Calculated properties

* CsInI₂ (C2/c, monoclinic): DFT-r2SCAN mean nearest-neighbour (NN) distance of cesium for a coordination number of 6 3.838 Å
* Sn2Si3Ge5 (R3m): DFT (LDA) V/N 23.1 Å³ per atom
* Si<sub>3</sub>CGe<sub>2</sub> (I-4m2), -2.4% [110] uniaxial strain: GFN1-xTB (tight binding) V/N 18.2 Å³ per atom
* TiCu<sub>3</sub>S<sub>4</sub> (P-43m): optB88-vdW formation energy per atom -0.78 eV per atom
* AgGa2AsS2 (I-4m2): DFT-r2SCAN V/N 22.1 Å³ per atom
* Co<sub>3</sub>Al<sub>2</sub>Ge (Cmmm): DFT-r2SCAN net magnetic moment μ 0.28 μ_B/atom
* GaAl<sub>3</sub>As<sub>2</sub>BiSb (Cm): vdW-DF2 formation energy per atom -0.34 eV per atom
* kotulskite (PdTe) (P63/mmc), -1.2% uniaxial strain along [1-100]: PET-OMat-S (machine-learned potential) lowest zone-center optical phonon frequency (negative if imaginary) 68.72 cm⁻¹
* CsKLuInCl<sub>6</sub> (R3): DFT-r2SCAN V/N 33.4 Å³ per atom
* Mg<sub>2</sub>CdHg<sub>4</sub>S<sub>7</sub> (R3m), biaxial ε<sub>∥</sub> = +1%, (0001) plane: DFT-r2SCAN ΔE vs. the undeformed cell 1.519 meV/atom, mean in-plane stress σ<sub>∥</sub> (positive = tensile) 0.968 GPa
* PSF3 (Pmn21), at 1 GPa: PET-MAD-S 1.6+D3(BJ) (machine-learned potential) lowest zone-center optical phonon frequency (negative if imaginary) 53.38 cm⁻¹
* Cs2MoOF5 (I4mm): DFT-PBEsol C<sub>44</sub> 5.26 GPa, highest spin moment of any atom 0.505 μ_B, Poisson's ratio (Hill) 0.333, polycrystalline longitudinal sound velocity 2.292 km/s, polycrystalline transverse sound velocity 1.148 km/s, Debye temperature from elastic constants 139.3 K
* ZrTaNbRu<sub>3</sub> (P4mm): DFT-PBEsol in-plane ρ<sub>0</sub> × λ (⊥ c) 10.28 10⁻¹⁶ Ω m², out-of-plane (c-axis) ρλ product 7.907 10⁻¹⁶ Ω m², Poisson's ratio (Hill) 0.356, polycrystalline longitudinal sound velocity 5.255 km/s, polycrystalline transverse sound velocity 2.482 km/s, Debye temperature from elastic constants 330.2 K
* Ga<sub>2</sub>Al<sub>4</sub>Sb<sub>3</sub>As<sub>3</sub> (Pmm2): PET-OMAD-S+D3(BJ) (machine-learned potential) formation energy per atom -0.15 eV per atom
* Na<sub>4</sub>SiCN<sub>4</sub> (C2/m): DFT-PBEsol (remark: doubtful) mean high-frequency relative permittivity 3.462, directionally averaged long-wavelength refractive index 1.861
* NaAgPtH<sub>6</sub> (P312): DFT-r2SCAN CBM effective mass 0.59 m0
* In<sub>3</sub>GaN<sub>2</sub>SbAs (Cm): DFT-HSE06 DOS within ~0.4 eV of E<sub>F</sub> 0.063 states/eV per atom, mixing enthalpy with respect to Cm In<sub>3</sub>GaN<sub>2</sub>As<sub>2</sub> and Cm In<sub>3</sub>GaN<sub>2</sub>Sb<sub>2</sub> -4.097 meV/atom
* ordered Ge<sub>0.5</sub>Si<sub>0.5</sub>O<sub>2</sub> (I4<sub>1</sub>md), +1% [110] uniaxial strain: LAK theoretical band gap E<sub>g</sub> 4.37 eV
* Ti<sub>2</sub>MoPd (P4/mmm): DFT-r2SCAN lattice parameter a 3.163 Å, lattice parameter c 6.248 Å, density 7.918 g/cc, mean nearest-neighbour (NN) spacing 2.707 Å
* ZnSiPSb (Cc), biaxial ε<sub>∥</sub> = +0.75%, (001) plane: DFT-PBEsol lowest zone-center optical phonon frequency (negative if imaginary) 68.54 cm⁻¹
* SnPbSi<sub>2</sub>CGe<sub>3</sub> (Cm): HISS V/N 21.5 Å³ per atom
* ordered In<sub>0.2</sub>Ga<sub>0.8</sub>P<sub>0.6</sub>Sb<sub>0.4</sub> (R3m), biaxial ε<sub>∥</sub> = +1.5%, (0001) plane: DFT-r2SCAN ΔE vs. the undeformed cell 4.922 meV/atom, mean in-plane stress σ<sub>∥</sub> (positive = tensile) 2.074 GPa
* Ta<sub>2</sub>CuPdAl<sub>2</sub> (C2/m): DFT-r2SCAN V/N 14.9 Å³ per atom
* MnGa<sub>4</sub> (Im-3m), at 4 GPa: DFT-r2SCAN lattice parameter a 5.496 Å, density 6.679 g/cc, mean nearest-neighbour (NN) spacing 2.380 Å, shortest Ga–X distance (X in the first shell) 2.380 Å, largest Ga–ligand distance in the first coordination shell 2.380 Å, relative volume variation -4.033 % [expt.: MnGa4 (cubic PtHg4 type, Im-3m) at ambient pressure: a = 5.596 Å (300 K, powder X-ray diffraction)]